| Crystal | Symmetry | Case | Functional | Remark | Result | measured |
|---|---|---|---|---|---|---|
| trigonal SnY<sub>4</sub>S<sub>7</sub> | #164 | - | hybrid DFT (HSE06) | - | calculated smallest direct gap 2.115 eV | - |
| FeAlSn | I4mm | - | LAK | doubtful: the run may have ended in a false, metastable or unconverged electronic or spin state | D(E) averaged from about 0.2 eV below to about 0.2 eV above E<sub>F</sub> 0.626 states/eV per atom; Fermi velocity averaged over the Fermi surface 2.836 10⁵ m/s; spin polarization P close to the Fermi level -54.52 %; maximum local spin moment 1.820 Bohr magnetons | - |
| tetradymite-type Sb<sub>2</sub>SeTe<sub>2</sub> | - | (11-20) biaxial strain, ε = -3% | r2SCAN+D3(BJ) | - | volume per atom 29.5 Å3/atom | unstrained Sb2SeTe2 (R-3m): volume 30.32 Å³/atom (302 K, diffraction) |
| monoclinic KSbI<sub>4</sub> | #12 | - | SevenNet-0+D3(BJ) (machine-learned potential) | - | Hill shear modulus 5.51 GPa; Young's modulus (Voigt–Reuss–Hill average) 14.41 GPa; Voigt-Reuss-Hill Poisson ratio ν<sub>VRH</sub> 0.308 | - |